DFT results

We ran GGA-PBEsol on tantalum pentoxide in No. 25 (biaxially strained by +2% in the (001) plane) and found that its volume is 12.7 Å³/atom. Experimentally, unstrained Ta2O5 (Pmmm) has a volume of 12.73 Å³/atom (diffraction).
When Ag1 Co1 Zr2 in No. 38 (biaxially strained by -1% in the (010) plane) is calculated with GGA-PBE, the volume is 18.5 Å³/atom.
We ran GGA-PBEsol on cubic Laves phase NaAu<sub>2</sub> (biaxially strained by -1.5% in the (001) plane) and found that its volume is 19.9 Å³/atom. Measurements on unstrained NaAu2 (Fd-3m) find a volume of 20.16 Å³/atom (diffraction).
When Ag1 Li1 O1 in No. 123 is calculated with GGA-PBEsol, the volume is 11.7 Å³/atom.
When MnFeO3 in R3c is calculated with GGA-PBEsol (remark: not the ground state), the volume is 9.5 Å³/atom.
We ran GGA-PBEsol on Mg1 O4 Zn3 in No. 156 (P = 6 GPa) and found that its volume is 11.4 Å³/atom.
When WAs2 in P63/mmc is calculated with GGA-PBE, the volume is 19.7 Å³/atom.
When Mg1 O2 Zn1 in No. 156 is calculated with AM05, the volume is 12.0 Å³/atom.
When zinc germanium nitride in No. 160 (P = 12 GPa) is calculated with GGA-PBE, the volume is 11.3 Å³/atom. As measured, ZnGeN2 (Pna21) at ambient pressure has a volume of 11.40 Å³/atom (diffraction).
We ran GGA-PBE on O2 S1 Zn3 in No. 36 and found that its volume is 14.6 Å³/atom.
When SnSc2S2Te2 in I-4m2 is calculated with GGA-PBE, the volume is 27.0 Å³/atom.
We ran GGA-PBE on rutile TiO2 in P42/mnm (+0.75% biaxial strain in the (100) plane) and found that its volume is 10.7 Å³/atom. In experiments on unstrained TiO2 (P42/mnm), the volume is 10.41 Å³/atom (diffraction).
We ran GGA-PBE on Pd1 Pt2 Te3 in No. 36 and found that its volume is 22.1 Å³/atom.
We ran PBE+D3(BJ) on Mg7PbSe6Te2 in Amm2 (-2.4% uniaxial strain along [001]) and found that its volume is 29.6 Å³/atom.
We ran PET-MAD-S 1.6 (machine-learned potential) on Hg4 S3 Te1 in No. 121 (biaxially strained by +1.2% in the (001) plane) and found that its volume is 28.4 Å³/atom.
When Mo1 O9 W2 in No. 65 (-1% [100] uniaxial strain) is calculated with GGA-PBE, the volume is 15.2 Å³/atom.